Calculated properties

Within r²SCAN0, Cs$_2$I$_6$Sn double perovskite is found to have a lattice constant a of 11.801 Å. Measurements on it find a = 11.534 Å (10 K, time-of-flight neutron powder diffraction).

Within r²SCAN+D4, γ-CuI (F-43m) is found to have a lattice constant a of 5.993 Å. Measurements on it find a = 6.059 Å (marshite).

Within r²SCAN+D4, brannerite-type MgO$_6$V$_2$ is found to have a lattice constant a of 9.271 Å, a lattice constant b of 3.445 Å, a lattice constant c of 6.711 Å and a cell angle β of 112.49 degrees. In the lab, MgO6V2 (C2/m) shows a = 9.28, b = 3.501, c = 6.731 Å (powder, X-ray diffraction, on the paper's own axes).

Within r²SCAN, 1T-S$_2$Ti (#164) is found to have a lattice constant a of 3.424 Å and a lattice constant c of 5.969 Å. Experimentally, S2Ti (P-3m1) has a = 3.407, c = 5.695 Å (C6, 298 K, Ti1+xS2, x near 0).

melonite (NiTe$_2$) was studied in rev-vdW-DF2, where its lattice constant a equals 3.870 Å and its lattice constant c equals 5.241 Å. In experiments on NiTe2 (P-3m1), a = 3.83, c = 5.25 Å (melonite).

rock-salt CoO (Fm-3m) was studied in vdW-DF2, where its lattice constant a equals 4.358 Å. In the lab, it shows a = 4.25 Å (rock salt).

half-Heusler NiSnZr (#216) was studied in B3LYP, where its lattice constant a equals 6.171 Å. Experimentally, it has a = 6.11 Å (half-Heusler, MgAgAs type).

hexagonal CW was studied in LAK, where its lattice constant a equals 2.926 Å and its lattice constant c equals 2.851 Å. When it is measured, a = 2.906, c = 2.837 Å (hexagonal CW, ceramic, X-ray diffraction).

full-Heusler GeLiPd$_2$ was studied in B3LYP, where its lattice constant a equals 6.129 Å. Experiment gives GeLiPd2 (Fm-3m) a = 6.008 Å (Heusler L21, 300 K, powder XRD).

Within r²SCAN0, CoNb$_2$O$_6$ (#60) is found to have a lattice constant a of 14.095 Å, a lattice constant b of 5.703 Å and a lattice constant c of 5.017 Å. Experiment gives it a = 14.134, b = 5.702, c = 5.038 Å (orthorhombic columbite, 2.5 K, Pbcn setting, diffraction, on the paper's own axes).

Within HSE06+D3, FeB-type NiY (#62) is found to have a lattice constant a of 6.685 Å, a lattice constant b of 4.319 Å and a lattice constant c of 5.204 Å. In the lab, it shows a = 7.12 Å (single crystal, single-crystal rotation and Weissenberg X-ray photographs, on the paper's own axes).

Within GGA-PBEsol, Co2FeGa (Fm-3m) is found to have a lattice constant a of 5.636 Å. In experiments on Co2FeGa (Fm-3m), a = 5.737 Å (L2_1).

Within BLYP, ErAu2 (I4/mmm) is found to have a lattice constant a of 3.812 Å and a lattice constant c of 9.130 Å. When ErAu2 (I4/mmm) is measured, a = 3.665, c = 8.932 Å (CaC2 type).

defect chalcopyrite CdGa$_2$S$_4$ (#82) was studied in HSE06+D3, where its lattice constant a equals 5.505 Å and its lattice constant c equals 10.085 Å. Experiment gives CdGa2S4 (I-4) a = 5.577, c = 10.08 Å (thiogallate).

Within GGA-PBE, PRbSe$_6$ (#29) is found to have a lattice constant a of 12.439 Å, a lattice constant b of 7.068 Å and a lattice constant c of 11.728 Å. When it is measured, a = 11.776, b = 6.858, c = 11.46 Å (293 K, diffraction, on the paper's own axes).

H$_2$O$_2$Sr (#62) was studied in r²SCAN, where its lattice constant a equals 9.832 Å, its lattice constant b equals 3.909 Å and its lattice constant c equals 6.042 Å.

B1 LaSb was studied in PBE+D3, where its lattice constant a equals 6.466 Å. In the lab, it shows a = 6.47 Å (rock-salt).

Within r²SCAN+rVV10, chalcopyrite AgInS$_2$ (#122) is found to have a lattice constant a of 5.867 Å and a lattice constant c of 11.264 Å. When it is measured, a = 5.828, c = 11.19 Å (chalcopyrite, 298 K, low-temperature form).

shandite-type Co$_3$S$_2$Sn$_2$ was studied in BEEF-vdW, where its lattice constant a equals 5.422 Å and its lattice constant c equals 13.253 Å. As measured, it has a = 5.367, c = 13.17 Å (powder XRD).

MgCr2O4 (Cmcm) was studied in LAK, where its lattice constant a equals 2.856 Å, its lattice constant b equals 9.597 Å and its lattice constant c equals 9.758 Å. In experiments on it, a = 2.851, b = 9.489, c = 9.679 Å (powder, X-ray diffraction, on the paper's own axes).

cubic BH$_4$Rb (#216) was studied in LAK, where its lattice constant a equals 6.878 Å.

Within r²SCAN-L, Cl$_2$NbS$_2$ (#12) is found to have a lattice constant a of 6.306 Å, a lattice constant b of 11.135 Å, a lattice constant c of 6.941 Å and a cell angle β of 110.91 degrees. As measured, it has a = 6.278, b = 11.091, c = 6.693 Å (crystal structure determination, on the paper's own axes).

Within BEEF-vdW, Si$_3$Y$_5$ (#193) is found to have a lattice constant a of 8.447 Å and a lattice constant c of 6.353 Å. Experimentally, it has a = 8.429, c = 6.352 Å (Mn5Si3 type).

Fe2P-type Ni$_2$P was studied in r²SCAN, where its lattice constant a equals 5.809 Å and its lattice constant c equals 3.353 Å. Measurements on Ni2P (P-62m) find a = 5.893, c = 3.402 Å (powder X-ray diffraction).